{"formula": "Cd5HgS2Se4", "sg": "P3", "case": "Au replacing Cd (next to 1 S and 3 Se), 1 out of 15", "xc": "DD-PBE0", "remark": "doubtful", "calculated widest gap in the density of states around E_F [eV]": 0.474, "calculated electronic gap between occupied and empty levels [eV]": 0.474}
{"formula": "cadmium mercury telluride (Cd2HgTe3)", "sg": "C2", "case": "vanadium replacing Cd, x_V = 5.56%", "xc": "HISS", "remark": "doubtful", "calculated widest gap in the density of states around E_F [eV]": 1.628, "calculated electronic gap between occupied and empty levels [eV]": 1.628}
{"formula": "barium strontium niobium oxide (Ba3SrNb2O9)", "sg": "P-3m1", "case": "Sc replacing Ba (12-fold site), 1 out of 9", "xc": "r2SCAN", "calculated widest gap in the density of states around E_F [eV]": 3.077, "calculated electronic gap between occupied and empty levels [eV]": 0.000}
{"formula": "Ga4Al4AsSb7", "sg": "P1", "case": "neutral Ga-on-Al antisite (site 4 of 4), calculated in a cell of 32 atoms", "xc": "HSE06", "calculated widest gap in the density of states around E_F [eV]": 0.961, "calculated electronic gap between occupied and empty levels [eV]": 0.961}
{"formula": "CaBiO2I", "sg": "Cmcm", "xc": "TPSSh", "calculated widest gap in the density of states around E_F [eV]": 3.575, "calculated electronic gap between occupied and empty levels [eV]": 3.575}
{"formula": "KNbO3", "sg": "Amm2", "xc": "AM05", "calculated widest gap in the density of states around E_F [eV]": 2.063, "calculated electronic gap between occupied and empty levels [eV]": 2.063}
{"formula": "Ga2Te2BrI", "sg": "Cm", "xc": "B3PW91", "calculated widest gap in the density of states around E_F [eV]": 2.160, "calculated electronic gap between occupied and empty levels [eV]": 2.160}
{"formula": "SrCaMgPAs", "sg": "Cmc21", "xc": "HSE06", "calculated widest gap in the density of states around E_F [eV]": 1.855, "calculated electronic gap between occupied and empty levels [eV]": 1.855}
{"formula": "GaAl4P4As", "sg": "I-4", "case": "neutral missing Ga atom, calculated in a cell of 40 atoms", "xc": "PBEsol", "remark": "doubtful: the moment doesn't fit the electron count, so bands are partly filled on this k-mesh", "calculated widest gap in the density of states around E_F [eV]": 1.082, "calculated electronic gap between occupied and empty levels [eV]": 0.000}
{"formula": "Hf2SnS3Se3", "sg": "P3m1", "case": "Al replacing Sn, 1 out of 4", "xc": "HISS", "calculated widest gap in the density of states around E_F [eV]": 1.050, "calculated electronic gap between occupied and empty levels [eV]": 0.000}
{"formula": "yttrium chromium manganese oxide (Y2CrMnO6)", "sg": "P21/c", "case": "neutral Mn-on-Y antisite, calculated in a cell of 40 atoms", "xc": "vdW-DF2", "remark": "not the ground state; doubtful: the moment doesn't fit the electron count, so bands are partly filled on this k-mesh", "calculated widest gap in the density of states around E_F [eV]": 0.307, "calculated electronic gap between occupied and empty levels [eV]": 0.000}
{"formula": "indium telluride (In2Te5)", "sg": "P1", "case": "Si replacing In (site 2 of 2), 1 out of 8", "xc": "r2SCAN+D3(BJ)", "calculated widest gap in the density of states around E_F [eV]": 0.653, "calculated electronic gap between occupied and empty levels [eV]": 0.000}
{"formula": "Sc3Ga3Al2N8", "sg": "Cmm2", "xc": "r2SCAN+D3(BJ)", "calculated widest gap in the density of states around E_F [eV]": 2.940, "calculated electronic gap between occupied and empty levels [eV]": 2.940}
{"formula": "Ga2BN3", "sg": "Imm2", "case": "neutral Ga-on-N antisite (next to 1 B), calculated in a cell of 30 atoms", "xc": "sX-LDA", "calculated widest gap in the density of states around E_F [eV]": 1.395, "calculated electronic gap between occupied and empty levels [eV]": 1.395}
{"formula": "InNbO4", "sg": "P2/c", "case": "Te substituting for In, 1 in 4", "xc": "B3PW91", "calculated widest gap in the density of states around E_F [eV]": 2.556, "calculated electronic gap between occupied and empty levels [eV]": 0.000, "net spin magnetization integrated over the cell [μB]": 1, "maximum site-projected spin moment [μB]": 0.279}
{"formula": "KPtO6I", "sg": "P312", "xc": "r2SCANh", "calculated widest gap in the density of states around E_F [eV]": 3.527, "calculated electronic gap between occupied and empty levels [eV]": 3.527}
{"formula": "Ag3TaSe2Te2", "sg": "Cmm2", "case": "neutral Se-on-Ag antisite (site 1 of 2), calculated in a cell of 32 atoms", "xc": "r2SCAN", "calculated widest gap in the density of states around E_F [eV]": 1.211, "calculated electronic gap between occupied and empty levels [eV]": 0.209}
{"formula": "Cd3ZnS4", "sg": "P-4m2", "case": "In substituting for Cd (site 2 of 2), 1 in 12", "xc": "LDA", "calculated widest gap in the density of states around E_F [eV]": 0.936, "calculated electronic gap between occupied and empty levels [eV]": 0.000}
{"formula": "Cd5Zn2Te7", "sg": "R3m", "case": "neutral Te interstitial, 42-atom cell", "xc": "HISS", "calculated widest gap in the density of states around E_F [eV]": 1.520, "calculated electronic gap between occupied and empty levels [eV]": 1.520}
{"formula": "sodium scandium chromium selenide (Na2ScCrSe4)", "sg": "P2/m", "case": "Cd replacing Cr, 1 out of 4", "xc": "HSEsol", "remark": "doubtful: the moment doesn't fit the electron count, so bands are partly filled on this k-mesh", "calculated widest gap in the density of states around E_F [eV]": 1.393, "calculated electronic gap between occupied and empty levels [eV]": 0.000, "net spin magnetization integrated over the cell [μB]": 8.999, "maximum site-projected spin moment [μB]": 3.188}
{"formula": "KO2Cl", "sg": "Cmcm", "case": "Br replacing Cl, 1 out of 8", "xc": "HSE06", "calculated widest gap in the density of states around E_F [eV]": 3.747, "calculated electronic gap between occupied and empty levels [eV]": 3.747}
{"formula": "ordered Sn0.0625Ge0.75Si0.1875", "sg": "Pm", "xc": "r2SCANh", "calculated widest gap in the density of states around E_F [eV]": 0.763, "calculated electronic gap between occupied and empty levels [eV]": 0.763}
{"formula": "indium gallium aluminum sulfide (InGaAl2S6)", "sg": "R3", "case": "Cd replacing Al (site 1 of 2), 1 out of 6", "xc": "r2SCAN", "calculated widest gap in the density of states around E_F [eV]": 1.786, "calculated electronic gap between occupied and empty levels [eV]": 0.000}
{"formula": "hexagonal WSi2", "sg": "P6222", "case": "Ge replacing Si, 1 out of 18", "xc": "HSE06", "calculated widest gap in the density of states around E_F [eV]": 0.444, "calculated electronic gap between occupied and empty levels [eV]": 0.444, "experiment": "WSi2 (hexagonal, P6222): band gap 0.4 eV (film, from temperature dependence of resistivity, resistivity versus temperature)"}
{"formula": "RaPdO2", "sg": "Cmcm", "case": "Sr substituting for Ra, 12.5% Sr", "xc": "CAM-B3LYP+SOC", "remark": "doubtful: the step to a band edge, which was taken from another method's bands, may not hold here", "calculated widest gap in the density of states around E_F [eV]": 5.722, "calculated electronic gap between occupied and empty levels [eV]": 5.722}
{"formula": "Cd4SeTe3", "sg": "Pc", "case": "S substituting for Te (site 2 of 3), 1 in 12", "xc": "DD-r2SCANH", "calculated widest gap in the density of states around E_F [eV]": 1.664, "calculated electronic gap between occupied and empty levels [eV]": 1.664}
{"formula": "ZnSnPAs", "sg": "I212121", "xc": "HSE12", "calculated widest gap in the density of states around E_F [eV]": 1.443, "calculated electronic gap between occupied and empty levels [eV]": 1.443}
{"formula": "reidite (ZrSiO4)", "case": "Re replacing Zr, 1 out of 8", "xc": "HSE06", "remark": "doubtful", "calculated widest gap in the density of states around E_F [eV]": 2.868, "experiment": "undoped ZrSiO4 (phase not stated): band gap 6.5 eV"}
{"formula": "scandium vanadium oxide (Sc2VO5)", "sg": "I-4", "case": "Ga replacing vanadium (4-fold site), 1 out of 5", "xc": "HSE06", "remark": "doubtful", "calculated widest gap in the density of states around E_F [eV]": 2.005}
{"formula": "Sb4O5Cl2", "sg": "P21/c", "case": "Te replacing Cl, 1 out of 8", "xc": "HSE06", "calculated widest gap in the density of states around E_F [eV]": 1.875, "calculated electronic gap between occupied and empty levels [eV]": 0.994, "net spin magnetization integrated over the cell [μB]": 1, "maximum site-projected spin moment [μB]": 0.460, "experiment": "Sb4O5Cl2 (P21/c): optical gap 3.38 eV (from a Tauc plot that assumes a direct gap, at an unstated temperature, by diffuse reflectance, on a powder)"}
{"formula": "YFeF6", "case": "Co substituting for Fe in a sheet, 25% Co", "xc": "HSE12", "calculated widest gap in the density of states around E_F [eV]": 5.551, "calculated electronic gap between occupied and empty levels [eV]": 5.551, "net spin magnetization integrated over the cell [μB]": 15, "maximum site-projected spin moment [μB]": 4.400}
{"formula": "indium gallium zinc oxide (InGaZnO4)", "sg": "R3m", "xc": "DSH", "calculated widest gap in the density of states around E_F [eV]": 4.340, "calculated electronic gap between occupied and empty levels [eV]": 4.340, "experiment": "InGaZnO4 (R-3m): band gap 3.5 eV (single crystal)"}